Simulation summary

[SCAN] rock-salt NaBr (space group Fm-3m), (110) surface, 8.5 Å film: calculated direct gap Eg,dir = 4.392 eV; vs lab value: bulk NaBr (Fm-3m): band gap = 7.7 eV (single crystal)
[HSE06@PBE] Cd2SSe (space group P63mc), (10-10) surface, 7.3 Å film: calculated direct gap Eg,dir = 1.881 eV
[HSE06@PBE] LiOH (space group #129): calculated direct gap Eg,dir = 6.185 eV
[HSE06+D3(BJ)] NaCl-type CsCl (110), thickness t = 22.5 Å: calculated direct gap Eg,dir = 5.339 eV; vs lab value: bulk CsCl (CsCl type, Pm-3m): band gap = 8.3 eV (mostly low-temperature values)
[HSE03] w-AlN: calculated direct gap Eg,dir = 5.161 eV; vs lab value: band gap = 6.2 eV (wurtzite, 300 K, direct)
[DFT (PBE)] CaPb3I8 (space group #164), atomically thin sheet, 1-layer slab: calculated direct gap Eg,dir = 3.197 eV
[HSE06 hybrid DFT] TiGeO4 (010) (space group #65), thickness t = 9.6 Å: calculated direct gap Eg,dir = 2.305 eV
[HSE06 hybrid DFT] In3P2As (100) (space group #119), thickness t = 8.5 Å: calculated direct gap Eg,dir = 1.695 eV
[HSE06 hybrid DFT] TiSi3C4 (space group P3m1), (11-20) surface, 7.8 Å film: calculated direct gap Eg,dir = 1.521 eV
[HSE06 hybrid DFT] SrCaPBr (space group #123): calculated direct gap Eg,dir = 0.528 eV
[RPBE] scotlandite (PbSO3), (010) surface, thickness t = 8.0 Å: calculated direct gap Eg,dir = 2.675 eV
[HSE06 hybrid DFT] ordered PbSe0.6Te0.4 (100) (space group #12), thickness t = 6.5 Å: calculated direct gap Eg,dir = 0.997 eV
[HSE06@PBE] LuNbO4 (space group P2/c), (001) surface, 5.2 Å film: calculated direct gap Eg,dir = 5.979 eV
[PBE0@PBE] CO2 (0001) (space group #152), thickness t = 7.7 Å: calculated direct gap Eg,dir = 8.594 eV
[HSE06@PBE] ordered Mg0.25Zn0.75O (11-20) (space group #156), thickness t = 8.2 Å: calculated direct gap Eg,dir = 3.354 eV; vs lab value: Mg0.25Zn0.75O (alloy, P63mc): band gap = 3.83 eV (film, optical absorption)
[HSE06@PBE] ordered Ga0.2Al0.8P (100) (space group #44), thickness t = 7.7 Å: calculated direct gap Eg,dir = 2.130 eV